formula; symmetry; case; theory; remark; calculated minimum vertical band gap [eV]; expt.
NbMo2ReS8; -; freestanding sheet, biaxial strain ε_∥ = +1%; GGA-PBEsol; -; 1.172; -
LuGaPAs; Pmm2, #25; biaxial ε_∥ = +1.6%, (010) plane; PBE0@PBE; -; 2.175; -
ordered Hf0.5Ti0.5O2; R-3m, #166; fixed HfZrO4 cell; r²SCAN; -; 1.915; -
WMoO6; P21; -; HSE06@PBE; -; 2.896; -
GeSi2O6; C2, #5; -; HSE06; -; 6.925; -
B1 RbCl; -; P = 0.5 GPa; PBE0; -; 7.090; RbCl (NaCl type, Fm-3m) at ambient pressure: band gap = 8.2 eV
TiSi2C3; I-4m2; -; GW (G0W0 from PBE); -; 1.334; -
ordered W0.5Mo0.5S2; P-6m2, #187; biaxial ε_∥ = -3%, (0001) plane; optB88-vdW; -; 1.927; unstrained W0.5Mo0.5S2 (alloy, P63/mmc): smallest direct gap = 1.86 eV (300 K, A exciton transition energy, exciton binding not added)
Mg3Zn2CdS3Se3; P31m, #157; uniaxial [0001] strain of -1.2%; GGA-PBEsol; -; 1.775; -
Mg3PAs; Pmm2, #25; biaxial ε_∥ = -1.5%, (010) plane; HSEsol; -; 1.705; -
8H-ZnS; -; -; LDA; -; 1.987; band gap = 3.83 eV (8H)
LaTaN2O; Fmmm, #69; uniaxial [010] strain of -1%; GGA-PBEsol; -; 0.800; unstrained LaTaN2O (alloy, Imma): band gap = 2.0 eV (optical measurement)
YbMg2SbBi; P3m1, #156; uniaxial [0001] strain of -1.5%; GGA-PBE; 4f levels left out; 0.813; -
LaScO3; P3m1; -; GW (G0W0 from PBEsol); -; 5.535; LaScO3 (Pnma): band gap = 6.0 eV (onset of optical conductivity)
Ba2ZnBi2; Ibam, #72; biaxial ε_∥ = -3%, (010) plane; HSE06@PBE; doubtful: the step to a band edge, which was taken from another method's bands, may not hold here; 0.676; -
BaSe2; I4/mmm; -; GW (G0W0 from PBEsol); -; 2.296; -
Mg2HfSnO6; P4/mmm, #123; -; GGA-PBE; -; 1.138; -
La2YAl3O9; Cmmm, #65; -; GGA-PBE; -; 3.521; -
ordered Ga0.5Al1.5O3; R-3, #148; -; HSE03; -; 6.416; Ga0.5Al1.5O3 (alloy, R-3c): band gap = 7.88 eV (film, XPS energy-loss onset)
zincblende SnC; -; P = 12 GPa; mBJ; -; 1.559; -
GaB2P3; P3m1, #156; -; GGA-PBE; doubtful: the gap is so narrow that the bands may be crossed or inverted; 1.165; -
GaAl6P7; R3m, #160; uniaxial [1-100] strain of +2%; GGA-PBEsol; -; 1.922; -
Ba2HfZrO6; P4/mmm; -0.5% uniaxial strain along [110]; TPSS; -; 3.651; -
Cd3F2Br4; I4/mmm, #139; P = 3 GPa; GLLB-SC; -; 3.528; -